First-principles data

1. Zn₃In₂O₆ (R3m, no. 160), biaxial ε∥ = +1.5%, (0001) plane: DFT-PBEsol E_strained − E_unstrained 4.835 meV/atom, avg. in-plane stress (+ = tension) 3.944 GPa
2. Ta2Ni4Al3Ge3 (I4/mmm): AM05 E_f -0.34 eV atom⁻¹
3. Zr₄Au (I4/mmm, no. 139): DFT (LDA) calculated band gap Eg 0.00 eV
4. Sr₂CaWO₆ (C2/m, no. 12): r²SCAN-L mean atomic volume 14.0 Å3/atom; vs measured: Sr2CaWO6 (P21/c): volume = 13.84 Å³/atom (293 K, diffraction)
5. CdZn₃SiO₆ (R3m, no. 160): DFT-PBEsol mean atomic volume 11.3 Å3/atom
6. Au₂AgIn (P4/mmm, no. 123): DFT-PBEsol mean atomic volume 18.2 Å3/atom
7. RhCuAg₄ (Pmmm, no. 47): hybrid DFT (HSE06) density of states N(E) averaged over approximately EF ± 0.2 eV 0.275 states/eV per atom, spin polarization near EF -22.24 %, Hill shear modulus 32.21 GPa, Hill Young's modulus EH 87.80 GPa, maximum spin magnetic moment on a single atom 1.026 μB, Hill-averaged Poisson ratio 0.363
8. La₃CuGe₃ (Imm2, no. 44), biaxial ε∥ = -3%, (001) plane: DFT-PBEsol density of states N(E) averaged over approximately EF ± 0.2 eV 0.766 states/eV per atom, E_strained − E_unstrained 19.38 meV/atom, avg. in-plane stress (+ = tension) -4.536 GPa
9. Na2LiTaS4 (P-42m), -1% uniaxial strain along [100]: TPSSh calculated direct band gap 4.162 eV
10. Cs₂SeF₂Br₂Cl₂ (Fmmm, no. 69): r²SCAN+D3(BJ)-ATM (remark: doubtful: the cell and its end members may not have kept one structure) ΔE_mix vs. I4/mmm Cs₂SeF₂Cl₄ and I4/mmm Cs₂SeF₂Br₄ -0.839 meV/atom
11. HfTi3Ga4Sb4 (I4mm): DFT-PBEsol (remark: without LO-TO splitting) highest-frequency Γ mode without LO–TO splitting 257 cm⁻¹
12. Y₂LuAlO₆ (R3̄, no. 148): DFT (r2SCAN) length of lattice vector a 5.603 Å, lattice parameter c 13.33 Å, ρ_calc 6.538 g/cm^3, mean NN distance 2.011 Å, minimum distance from Lu to its nearest neighbors 2.187 Å, longest Lu–neighbour distance in the first coordination sphere 2.187 Å
13. HgCd3Se2Te2 (Cmm2): DFT-PBEsol Hill shear modulus 13.94 GPa, Hill Young's modulus EH 37.94 GPa, Hill-averaged Poisson ratio 0.361, longitudinal wave velocity of the polycrystalline aggregate 3.182 km/s, polycrystalline transverse sound velocity 1.484 km/s, Debye temperature from elastic wave velocities 158.0 K
14. Ba₃Lu₂O₆ (I4/mmm, no. 139): vdW-DF2 mean atomic volume 19.4 Å3/atom
15. Ca₂Rh₃ (Immm, no. 71): DFT (r2SCAN) magnetic moment 0.28 μB per atom
16. CuZnHgBSe₄ (I4̄, no. 82): DFT-PBEsol lowest zone-center optical phonon frequency (negative if imaginary) 39.72 cm⁻¹